Calculated properties

Formula, Space group, System, Functional, Vacuum work function [eV], experimental value
(110) CuMnAl2 surface, "P4/mmm, tetragonal", 5.9 Å film, LDA, 4.7, -
(110) molybdenum surface, "Im-3m, cubic", 13.4 Å film, PBE, 4.5, work function = 4.95 eV ((110) face)
ZrMoSe2Te2, Pm, "sheet, 1 layer", r²SCAN, 5.0, -
WMo2, Fmmm, "(100) surface, 4.7 Å film", r²SCAN, 4.0, -
(001) B20 cobalt monosilicide surface, -, 8.9 Å film, RPBE, 4.4, CoSi (P213): work function = 4.87 eV (polycrystal)
(100) InNi2Sb surface, "Pmn21, orthorhombic", 7.7 Å film, LDA, 4.7, -
(110) Zn2PdPt surface, "Pmmm, orthorhombic", 6.6 Å film, PBE, 4.9, -
(11-20) Al7Mg surface, "R-3m, rhombohedral", 7.2 Å film, PBEsol, 3.9, -